First-principles data

Task: estimate the r2SCAN+U result for Eu1 Pd3 S4 [Pm-3n, #223].
Answer: mean Eu spin moment together with the spin it induces in its surroundings 6.82 μ_B

Q: What does r²SCAN give for Ge2 Ni4 Si2 Zr3 [Immm, #71]?
A: The average Bader charge of Zr is 1.59 e, the average Bader charge of Ni is -0.53 e, the average Bader charge of Ge is -1.09 e and the average Bader charge of Si is -0.23 e.

Task: estimate the r2SCAN+rVV10 result for Cl8 Sn1 Sr3 [I4/mmm, #139].
Answer: calculated minimum direct band gap 4.39 eV and calculated band gap including spin-orbit coupling 3.90 eV

Task: estimate the r²SCAN result for O4 Te3 Y4 [Amm2, #38].
Answer: E_f -2.85 eV/atom

Task: estimate the r²SCAN result for Na3 O5 Os1 [P3121, #152].
Answer: Os 5d electron count per atom (filled states) 4.8, occupied Os 5d band center relative to the valence band maximum -6.72 eV, O 2p electron count per atom (filled states) 4.9 and occupied O 2p band center relative to the valence band maximum -3.86 eV

Task: estimate the r²SCAN result for C3 Hf2 P3 Ta4 [C2/c, #15].
Answer: bulk modulus K 232 GPa

Q: What does r²SCAN give for CaNiRhSi2 [I-4m2]?
A: The L* is 74, the CIELAB red-green coordinate a* is 4, the CIELAB b* is 4 and the chroma C* is 6.

Task: estimate the r²SCAN result for Ag1 Ca1 Pd1 [Imma, #74].
Answer: R(450 nm) 55 %, R(550 nm) 55 %, R(633 nm) 62 % and R(650 nm) 62 %

Q: What does r²SCAN give for Al9 Ir2 Y3 [Immm, #71]?
A: The R(450 nm) is 50 %, the R(550 nm) is 55 %, the R(633 nm) is 59 % and the R(650 nm) is 60 %.

Task: estimate the r²SCAN result for KSrVO4 [P212121].
Answer: me* along a 11 m_e, me*[001] 19 m_e and electron m* (∥ b) 20 m_e

Task: estimate the r2SCAN+rVV10 result for K2 Se4 Sr1 Th1 [P2/m, #10].
Answer: energy separation between the two highest valence bands 0.05 eV

Task: estimate the r2SCAN+rVV10 result for C15H17ClCuN2O2 [P-1].
Answer: net magnetic moment μ 0.00 μ_B/atom

Task: estimate the r²SCAN result for O2 Te1 [Ima2, #46].
Answer: electron effective mass mn* (density of states) 2.4 m_e, NC (300 K) 9.4e+19 per cm³, energy difference between the first and second conduction bands 0.00 eV, hole effective mass mh* 2.2 m_e, density of states effective mass of holes 7.4 m_e and Nv at 300 K 5e+20 per cm³

Q: What does r²SCAN give for Ni6 Pt1 [C2/m, #12]?
A: The ρλ along the worst axis is 7.73 ×10⁻¹⁶ Ω m² and the current spin polarization is 41 %.

Q: What does r²SCAN give for GdNiGa4 [Cmcm]?
A: The free-carrier plasma frequency is 4.19 eV, the rms band velocity at the Fermi level is 6.19 ×10⁵ m/s, the interconnect figure of merit ρλ is 18.8 ×10⁻¹⁶ Ω m², the min. plasma freq. is 3.00 eV, the ħω_p (max) is 4.91 eV and the resistivity–mean free path product along the best axis is 14.0 ×10⁻¹⁶ Ω m².

Task: estimate the r²SCAN result for Cu1 Ni14 Ti1 [P4/mmm, #123].
Answer: free-carrier plasma frequency 3.74 eV, rms band velocity at the Fermi level 2.24 ×10⁵ m/s, interconnect figure of merit ρλ 10.9 ×10⁻¹⁶ Ω m², min. plasma freq. 3.08 eV, ħω_p (max) 4.02 eV and resistivity–mean free path product along the best axis 10.1 ×10⁻¹⁶ Ω m²

Q: What does r²SCAN give for Al4 Cu2 Y3 [C2/m, #12]?
A: The shortest Cu–Al distance is 2.52 Å, the shortest Y–Al distance is 2.95 Å and the shortest Y–Cu distance is 3.03 Å.

As measured, La2 O7 Zr2 (Fd-3m) has a longitudinal speed of sound of 6.371 km/s (polycrystal, 98.75% dense, ultrasonic reflection), a transverse speed of sound of 3.72 km/s (polycrystal, 98.75% dense, ultrasonic reflection) and a mean speed of sound of 4.126 km/s (polycrystal, 98.75% dense, ultrasonic reflection).
Q: What does r²SCAN give for La2 O7 Zr2 [C2/m, #12]?
A: The Pugh ratio (K/G) is 4.42, the longitudinal acoustic velocity is 5.20 km/s, the speed of sound (transverse waves) is 2.17 km/s, the average sound velocity is 2.45 km/s, the Debye temperature (ΘD) is 277 K and the glass limit of κ_lat is 0.77 W/mK.

Q: What does r²SCAN give for Al2 Ga2 In1 [P4/mbm, #127]?
A: The R(450 nm) is 92 %, the R(550 nm) is 92 %, the R(633 nm) is 92 % and the R(650 nm) is 92 %.

Q: What does r²SCAN give for Ba3Sc2WO9 [P-3m1]?
A: The main component Vzz of the EFG tensor at Sc is 0.25 ×10²¹ V/m², the quadrupole asymmetry parameter for scandium is 0.00, the absolute value of the nuclear quadrupole coupling constant of scandium is 1.35 MHz, the highest Sc NQR frequency is 0.288 MHz, the main component Vzz of the EFG tensor at W is 2.39 ×10²¹ V/m² and the quadrupole asymmetry parameter for tungsten is 0.00.

Task: estimate the HSE result for Al2 B1 Ca2 Mn1 O16 Si4 [P-1, #2].
Answer: max abs(m) in Mn atomic spheres 4.13 μ_B and max abs(m) in O atomic spheres 0.74 μ_B

Q: What does HSE give for Ca2FeNpO6 [P-1]?
A: The calculated Eg is 1.69 eV.

Q: What does r²SCAN give for Ir3CuGa4 [I4/mmm]?
A: The average Bader charge of Ir is -0.98 e, the average Bader charge of Cu is 0.05 e and the average Bader charge of Ga is 0.72 e.

Q: What does r2SCAN+rVV10 give for Ag5MnTe6 [C2/m]?
A: The N(EF) with SOC is 0.48 per eV per atom.

Q: What does r²SCAN give for Mo2 Si5 Ti4 [Ibam, #72]?
A: The Ti 3d electron count per atom (filled states) is 3.0, the titanium 3d band centre (filled states only, Fermi level at zero) is -1.94 eV, the Mo 4d electron count per atom (filled states) is 5.6, the molybdenum 4d band centre (filled states only, Fermi level at zero) is -2.75 eV, the Si 3p electron count per atom (filled states) is 2.9 and the silicon 3p band centre (filled states only, Fermi level at zero) is -3.68 eV.

Task: estimate the r²SCAN result for As2 C2 Hf3 Nb1 [P3m1, #156].
Answer: Hf 5d electron count per atom (filled states) 2.9, Nb 4d electron count per atom (filled states) 4.1, niobium 4d band centre (filled states only, Fermi level at zero) -3.06 eV, C 2p electron count per atom (filled states) 3.3, carbon 2p band centre (filled states only, Fermi level at zero) -3.55 eV and As 4s electron count per atom (filled states) 1.5

Task: estimate the r2SCAN+rVV10 result for Rb2PuBr2Cl4 [C2/m].
Answer: energy above the hull (EAH) 1 meV per atom, atomization energy per atom 3.65 eV/atom, volumetric mass density 4.15 g/cm³ and E_form (SOC) -2.154 eV/atom

Q: What does r²SCAN give for TiVC2 [R-3m]?
A: The volume per atom is 9.5 A^3/atom.

Q: What does HSE give for Ag2 Br6 Hg7 P8 [C2/m, #12]?
A: The calculated minimum direct band gap is 1.64 eV, the calculated band gap including spin-orbit coupling is 1.54 eV and the calculated smallest same-k valence-to-conduction gap with SOC is 1.63 eV.

Task: estimate the r2SCAN+SOC result for C13H14N2O2S [P21, #4].
Answer: energy separation of the spin-split valence bands 0.00 meV and spin splitting ΔCB 0.00 meV

Q: What does r²SCAN give for As3 La2 Pt1 Rh4 [P-4m2, #115]?
A: The Pt 5d electron count per atom (filled states) is 9.0, the platinum 5d band centre (filled states only, Fermi level at zero) is -3.00 eV, the As 4s electron count per atom (filled states) is 1.6, the arsenic 4s band centre (filled states only, Fermi level at zero) is -11.96 eV, the As 4p electron count per atom (filled states) is 3.4 and the arsenic 4p band centre (filled states only, Fermi level at zero) is -4.43 eV.

Q: What does r²SCAN give for CuAu8 [I4/mmm]?
A: The E_f is -0.01 eV/atom.